Simulation summary

Zr4Pt2CN (P-3m1) by HSE06 → volume 15.9 Å³/atom
Cu3Au2 (I4/mmm, no. 139), 3 GPa by OFR2 → volume 13.5 Å³/atom
scandium niobate (C2/m, no. 12) by PBEsol → volume 13.6 Å³/atom
NiRu2Nb (P4/mmm, no. 123) by MACE-MPA-0 (machine-learned potential) → volume 14.1 Å³/atom
Sr2BaO3 (Immm, no. 71) by r²SCAN → volume 19.5 Å³/atom
RhIr (R-3m, no. 166) by TM → volume 13.9 Å³/atom
Ni3In2Ge (P6/mmm) by PET-MAD-S 1.6 (machine-learned potential) → volume 16.1 Å³/atom
CdZn7Se2Te6 (Pmm2) by PBEsol → volume 27.2 Å³/atom
Ca3SiO (Imma, no. 74) by PBEsol+D3(BJ) → volume 19.4 Å³/atom; vs lab value: Ca3SiO (Pnma): volume 20.98 Å³/atom (diffraction)
GaBr2I (P-1), at 4 GPa by BEEF-vdW → volume 30.5 Å³/atom
SnLa3O (Pm-3m, no. 221), (001) plane strained biaxially by -1.6% by LDA → volume 24.3 Å³/atom
ThCdLi2Te4 (P2/m, no. 10) by PET-OMat-S (machine-learned potential) → volume 29.5 Å³/atom
InB4Sb5 (Imm2, no. 44) by PBEsol → volume 20.3 Å³/atom
Ga2Al2SbAs3 (Pmm2, no. 25), (001) plane strained biaxially by +0.75% by HSE06 → volume 24.6 Å³/atom
Sn5SSe3Te (R3m, no. 160), +0.75% axial strain in the [0001] direction by PBEsol → volume 26.7 Å³/atom
AuMg2Ba (R3m, no. 160) by MACE-MPA-0 (machine-learned potential) → volume 30.8 Å³/atom